First-principles data

According to r2SCAN meta-GGA, LiSc2Pt2 in P4/mbm has a heat of formation of -1.01 eV atom⁻¹. According to G₀W₀@r²SCAN, Li$_{6}$MgAl$_{2}$ in #58 has an excited-electron lifetime at 2 eV from one-shot GW of 7.9 fs, a G0W0 electron inelastic scattering length at 2 eV of 4.1 nm, a G0W0 electron inelastic scattering length at 5 eV of 1.1 nm, a G0W0 quasiparticle lifetime of holes 2 eV below the Fermi level of 2.4 fs and a hole IMFP at 2 eV (G0W0) of 1.2 nm. According to Boltzmann equation in r²SCAN, with In's mass set to 45, brownmillerite barium indate (temperature: 300, mass of: In, mass: 45.0) has a relative coherence contribution to the lattice thermal conductivity at 300 K (BTE, r2SCAN, one element's mass changed) of 15.28 %, a relative weight of four-phonon processes in the scattering of heat-conducting phonons at 300 K after changing the mass of one atomic species (r2SCAN Boltzmann transport) of 8.1 %, a phonon MFP at 50% κ$_{L}$ accumulation at 300 K from the r2SCAN BTE with the atomic mass of one element modified of 38.7 nm, a κ$_{ph}$,a (300 K, r2SCAN BTE, modified mass for one atomic species) of 2.95 W/mK, a κ$_{L}$ along b at 300 K (r2SCAN, phonon BTE, modified mass for one element) of 2.99 W/mK and a lattice thermal conductivity along the c axis at 300 K (BTE, r2SCAN, one element's mass modified) of 3.40 W/mK. According to r2SCAN meta-GGA, LiN in #71 has a phonon MFP at 50% of cumulative κ$_{L}$ at 300 K from the Boltzmann transport equation with r2SCAN of 19.7 nm and a four-phonon (4ph) share of scattering among the phonons responsible for heat transport at 300 K from the Peierls–Boltzmann equation in r2SCAN of 8.1 %. According to Boltzmann equation in r²SCAN, chalcopyrite BeGeAs$_{2}$ has a relative coherence contribution to the lattice thermal conductivity at 300 K (BTE, r2SCAN) of 0.31 %, a ratio of largest to smallest principal lattice thermal conductivity at 300 K from the phonon Boltzmann equation at the r²SCAN level of 1.03, a smallest eigenvalue of the κ$_{L}$ tensor at 300 K (r2SCAN-BTE) of 45.25 W/mK, a mean phonon Γ/ω at 300 K (r2SCAN BTE) of 0.24 % and a r²SCAN-calculated mean κ$_{ph}$ at 300 K of 46.1 W/mK. According to r²SCAN+U, CaCu$_{6}$O$_{8}$ in #225 (temperature: 300) (remark: without scattering by electrons or spins; metallic, and in good metals electrons carry most of the heat; the lattice part leaves out scattering by electrons, so may be too high) has a largest principal value of the r2SCAN+U BTE lattice thermal conductivity tensor at 300 K of 20.13 W/mK, an orientation-averaged κ$_{ph}$ at 300 K with all elements monoisotopic (Boltzmann transport, r2SCAN with a Hubbard U correction) of 20.57 W/mK, a r2SCAN+U phonon thermal conductivity in the a direction at 300 K from Boltzmann transport theory of 20.13 W/mK, a b-axis κ$_{L}$ at 300 K from the phonon BTE with r2SCAN+U of 20.13 W/mK and a r²SCAN+U Boltzmann transport lattice thermal conductivity κ$_{lat}$ along [001] at 300 K of 20.13 W/mK. According to r²SCAN+DMFT at 600 K with no U on the anions and a fixed double counting, paramagnetic, from the conductivity under 0.5 eV, Ca122 in #139 has a ħω_p (DMFT, σ(ω) integrated from 0 to 0.5 eV) of 2.90 eV. At the HSE06 hybrid DFT level, Ca$_{3}$AlN$_{3}$ in #176 shows a κ$_{L}$ along the highest-κ$_{L}$ direction (BTE, HSE06, 300 K) of 9.38 W/mK. At the HSE06 hybrid DFT level, Cd2SnSiN4 in Pmn21 shows a calculated energy band gap of 1.39 eV. At the r2SCAN meta-GGA level, Sc$_{4}$NiGe$_{8}$ in #25 shows a net spin moment of 0.00 μ_B/atom. At the DFT (PBEsol) level, InTa$_{3}$N$_{4}$ in #221 shows a calculated energy band gap of 0.00 eV. At the HSE06 hybrid DFT level, cristobalite-type phosphorus oxynitride in #24 shows a lattice thermal conductivity along the a axis at 300 K from the Boltzmann transport equation with HSE06 of 49.74 W/mK, a κ$_{lat}$ along the b axis at 300 K from the phonon Boltzmann equation in HSE06 of 52.98 W/mK, a κ$_{L}$ along c at 300 K (HSE06, phonon BTE) of 42.41 W/mK, a phonon mean free path at 50% cumulative lattice thermal conductivity at 300 K (BTE, HSE06) of 46.5 nm, a HSE06-BTE average κ$_{lat}$ at 300 K with no isotope scattering of 48.43 W/mK and a τ$_{4ph}$⁻¹/τ$_{tot}$⁻¹ for heat-carrying phonons at T = 300 K (HSE06, Boltzmann equation) of 11.3 %. At the r2SCAN meta-GGA level, Y2Ni3Si5 in Ibam shows a phonon-limited resistivity at 300 K along the most conductive direction (r2SCAN) of 19.24 μΩ·cm. At the r2SCAN meta-GGA level, HfMoN$_{2}$(10$\bar{1}$0) in #187 shows a surface energy σ of 1.42 J/m2. According to r2SCAN meta-GGA, Au3In in Pmmn has a root-mean-square band velocity at E$_{F}$ of 12.75 10⁵ m/s, an ω$_{p}$,a of 8.85 eV, a b-axis plasma energy ħω_p of 7.76 eV and a c-axis plasma frequency of 7.69 eV. According to r2SCAN meta-GGA, BaRh$_{2}$B$_{2}$ in #139 has a net spin moment of 0.00 μ_B/atom. According to r²SCAN+rVV10, Cs3Nb2S11 in P21/c has a volume of 29.1 Å³/atom. When it is measured, the volume is 29.50 Å³/atom (diffraction). At the r2SCAN meta-GGA level, VFeAs2 in Pmc2_1 shows a heat of formation of -0.34 eV atom⁻¹. According to AMSET without the carriers' screening of phonons (r²SCAN's bands fitted to HSE06's, with spin-orbit coupling), YBiSe$_{3}$ in #160 has a POP share of the total hole scattering rate at 900 K (pure crystal) of 95 %, a p-type power factor anisotropy at 900 K (AMSET, best-axis peak over worst-axis value at the same doping) of 2.2, a maximum p-type power factor along the best axis at 900 K from AMSET of 7.5 μW/(cm K²), a σ (p = 10¹⁹ cm⁻³, 900 K, AMSET) of 11 S/cm and a μ$_{p}$ from AMSET at 900 K and 10¹⁹ holes/cm³ of 7 cm²/(V s). According to r2SCAN meta-GGA, LiV$_{3}$O$_{6}$ in #146 has a volume of 9.6 Å³/atom. At the a photodiode's simulation (drift-diffusion from r²SCAN+rVV10 and HSE06, with an input set by hand) level, CdGa$_{4}$Sb$_{4}$Se in #160 (wavelength: 940, thickness: 600, diameter: 5, bias: 1.2, gap: HSE06, bands: hse06, hole mobility: 45) (remark: with an input set by hand) shows a photodiode 3 dB bandwidth of 27.26 GHz, a quantum efficiency under 940 nm illumination of 86 %, a bandwidth × quantum efficiency of 23.47 GHz and a saturation photocurrent density of 7483.0 A/cm². According to an independent-particle absorption spectrum with spin-orbit coupling (r²SCAN, with HSE06's shift), Pb$_{2}$OF$_{2}$ in #137 (gap: HSE06, wavelength: 589, thickness: 500) has a calculated absorption onset relative to the band gap with spin–orbit coupling of 0.20 eV, a n(589 nm) with SOC of 2.10 and a double refraction at a wavelength of 589 nm with spin-orbit effects included of 0.037. According to G₀W₀@r²SCAN, Ni3Zn4 in P63/m has an excited-electron lifetime at 2 eV from one-shot GW of 7.2 fs, a G0W0 electron inelastic scattering length at 2 eV of 6.7 nm, a G0W0 electron inelastic scattering length at 5 eV of 2.1 nm, a G0W0 quasiparticle lifetime of holes 2 eV below the Fermi level of 1.9 fs and a hole IMFP at 2 eV (G0W0) of 0.2 nm. At the r²SCAN with the gap of HSE06, with independent particles level, Pr6Ga11NbO28 in C2 shows an extinction coefficient k of the film at 193 nm of 0.36 and a real part of the film's complex refractive index at 193 nm of 2.26.